formula & space group & case & experiment & theory & remark & result \\
\hline
Ga5AlN6 & R3 & - & - & PBE+D3 & doubtful: it includes the strain energy of another functional's geometry & formation energy -0.73 eV per atom \\
Mg4N4V & P-43m & +2.4% biaxial strain parallel to (110) & - & LDA & - & net magnetization 0.11 μB per atom \\
Ag5CuSn2 & Pm & +3% (001) biaxial strain, out-of-plane dimension fixed & - & PET-OMat-S (machine-learned potential) & - & E(ε) − E(0) 15.21 meV/atom; average in-plane stress (σ_xx + σ_yy)/2 (tensile > 0) 4.038 GPa \\
CuInLiS3 & Imm2 & pressurized to 1.5 GPa & - & PBE & - & d_max from Cu to its first coordination shell 2.325 Å; ΔV/V_0 -2.714 % \\
Bi5GaIn5Sb & Pmm2 & +1% uniaxial deformation along [010] & - & PBE+D3(BJ) & - & d_max from Bi to its first coordination shell 3.141 Å; mean lateral strain ε_lat -0.384 % \\
Ga2Ge3Te6 & R3m & - & - & vdW-DF-cx & - & atomic volume 27.6 Å³ per atom \\
As4Cu7Mn & Amm2 & - & - & PBE & - & electronic density of states near the Fermi level (within about 0.4 eV) 0.391 states/eV per atom; near-E_F spin polarization -4.35 %; largest on-site spin moment 3.101 μB \\
CGeSi2 & P-6m2 & - & - & rVV10 & - & atomic volume 22.2 Å³ per atom \\
AuInN2Sr4 & Amm2 & +1.2% uniaxial deformation along [100] & - & PBEsol & - & d_max from In to its first coordination shell 2.898 Å; mean lateral strain ε_lat -0.338 % \\
CoCu2Ni & P3m1 & - & - & EAM (force field) & - & VRH shear modulus G 60.06 GPa; E_Hill 157.8 GPa; C11 245.3 GPa; C12 120.5 GPa; C13 70.88 GPa; C33 258.1 GPa \\
GaAlN2 & P3m1 & +2.4% biaxial strain in the (0001) plane, other dimensions held & - & PBE & - & avg. NN distance r_NN 1.949 Å; shortest center-to-vertex distance in the Ga coordination polyhedron 1.982 Å; d_max from Ga to its first coordination shell 2.006 Å \\
FeB-type LaSi & - & - & volume 25.16 Å³/atom (diffraction) & PBEsol & - & atomic volume 24.8 Å³ per atom \\
rock-salt SSc & Fm-3m & -1.5% biaxial strain parallel to (110) & - & PBEsol & - & lowest zone-center optical phonon frequency (negative if imaginary) 325.7 cm⁻¹ \\
Ge2O6Zr & C222 & - & - & HSE06@PBE & - & calculated min. direct gap 6.091 eV \\
Mn2PdZn & P4/mmm & - & - & PBEsol & - & electronic density of states near the Fermi level (within about 0.4 eV) 0.804 states/eV per atom; largest on-site spin moment 3.518 μB \\
O6Si2Ti & C222 & - & - & PBE & - & d_max from Si to its first coordination shell 1.642 Å \\
AlCu3 & P-3m1 & pressurized to 2 GPa & - & WC & - & electronic density of states near the Fermi level (within about 0.2 eV) 0.267 states/eV per atom; ⟨v_F⟩ 8.103 10⁵ m/s \\
MoTe2V & P-3m1 & - & - & PBE & doubtful & net magnetization 0.25 μB per atom \\
BO3Y & R-3c & - & - & PBE & - & formation energy -2.24 eV per atom \\
Ba2O6TiZr & Fm-3m & - & - & LAK & - & atomic volume 14.1 Å³ per atom \\
PbHgBr4 & - & sheet & - & rSCAN & - & CBM depth below vacuum 4.65 eV \\
NbO10Ta3 & Pmm2 & -1% biaxial strain parallel to (100) & - & PBEsol & - & hole effective mass (harmonic mean over directions) 1.775 m_0; E(ε) − E(0) 4.473 meV/atom; average in-plane stress (σ_xx + σ_yy)/2 (tensile > 0) -5.972 GPa \\
NbS5Ta & Cm & - & - & PBEsol & - & atomic volume 24.7 Å³ per atom \\
HgS3Se2Zn4 & Cm & +2% biaxial strain parallel to (0001) & - & PET-MAD-S 1.6 (machine-learned potential) & - & E(ε) − E(0) 6.318 meV/atom; average in-plane stress (σ_xx + σ_yy)/2 (tensile > 0) 2.226 GPa \\